Calculated properties

Crystal & Space group & Case & observed & Functional & Remark & Highest phonon wavenumber at q = 0 (without LO–TO splitting) [1/cm] \\
\hline
Mn6IrNiN2 & P4/mmm & - & - & DFT (LDA) & without LO-TO splitting & 781 \\
wurtzite GaN & P63mc & -1% biaxial strain in the (0001) plane & unstrained GaN (P63mc): highest zone-centre phonon 692 cm⁻¹ (300 K, inelastic x-ray scattering) & GFN1-xTB (tight binding) & without LO-TO splitting & 465 \\
trigonal CdHg$_7$S$_6$Te$_2$ & No. 156 & - & - & Stillinger-Weber (force field) & without LO-TO splitting & 359 \\
rhombohedral Al$_4$AsNP$_2$ & No. 160 & - & - & MACE-MPA-0 (machine-learned potential) & without LO-TO splitting & 661 \\